compound  space group  system  functional  result  experimental value
Cu6SbAsS8  Pm, no. 6  -  rSCAN  density of states within about 0.4 eV of the Fermi energy 0.249 states/eV per atom  -
ordered Ge0.75Sn0.25C  P3m1, no. 156  -  rev-vdW-DF2  volume 16.7 A^3/atom  -
MoIr  R-3m, no. 166  -  DFT (PBEsol)  volume 14.6 A^3/atom  MoIr (Pmma): volume = 14.64 Å³/atom (diffraction)
ordered Rb0.5K0.5Cl  P4/mmm, no. 123  -2.4% [001] uniaxial strain, lateral dimensions fixed  DFT (PBE)  lowest zone-centre optic mode frequency (negative when imaginary) 31.07 cm^-1; mean clamped-ion dielectric constant 2.602; long-wavelength refractive index n∞ averaged over polarisation directions 1.613; linear birefringence (e-ray index minus o-ray index) -0.006  -
TlGaPAs  P3m1  +2% uniaxial strain along [0001], other dimensions held  DFT (PBEsol)  ΔE vs. the undeformed cell 3.746 meV per atom; applied uniaxial stress (σ > 0 for tension) 2.479 GPa  -
EuSnNP  P3m1, no. 156  -  DFT (r2SCAN)  magnetization M 1.62 Bohr magnetons per atom  -
bismuth trifluoride  P63/mmc, no. 194  -  B3LYP  calculated electronic band gap 7.17 eV  -
zirconium silicate  Pmma, no. 51  -  DFT (r2SCAN)  calculated smallest valence-to-conduction band gap at the same k-point 4.678 eV  -
Hg6Si2O7  C2/m, no. 12  ε_[010] = +1%, uniaxial  DFT (PBEsol)  longest Si bond length in the first coordination shell 1.656 Å  -
ordered In1.5Ga0.5O3  R3, no. 146  (0001)-plane biaxial strain: +1%  DFT (r2SCAN)  calculated smallest valence-to-conduction band gap at the same k-point 2.035 eV  -
sodium hydride  Fm-3m, no. 225  -  DFT (PBEsol)  shear modulus (VRH average) 20.30 GPa; Hill-averaged Young's modulus 47.49 GPa; C11 47.29 GPa; C12 12.32 GPa; C44 22.42 GPa  -
cubic strontium titanate  -  at 6 GPa  GW (G0W0 from PBE)  calculated electronic band gap 3.40 eV  SrTiO3 (Pm-3m) at ambient pressure: band gap = 3.2 eV (powder, photoelectrochemical photocurrent spectrum)
TaWMo2N4  P3m1, no. 156  -1.5% [0001] uniaxial strain, lateral dimensions fixed  DFT (PBEsol)  average nearest-neighbour interatomic distance 2.141 Å; shortest N–neighbor distance in the first coordination shell 2.117 Å; longest N bond length in the first coordination shell 2.236 Å  -
InSc3O6  R-3, no. 148  -  r2SCAN+D3(BJ)-ATM  effective mass of electrons 0.56 m0  -
ordered Ba0.5Sr0.5ZrO3  P4/mmm, no. 123  -2.4% (110) biaxial strain, out-of-plane dimension fixed  DFT (PBEsol)  harmonic average of the effective mass of holes over crystal directions 1.206 m0  -
Fe2Co  R32  -2.25% biaxial strain in the (0001) plane  DFT (PBEsol)  strain along the (0001) plane normal 1.217 %  -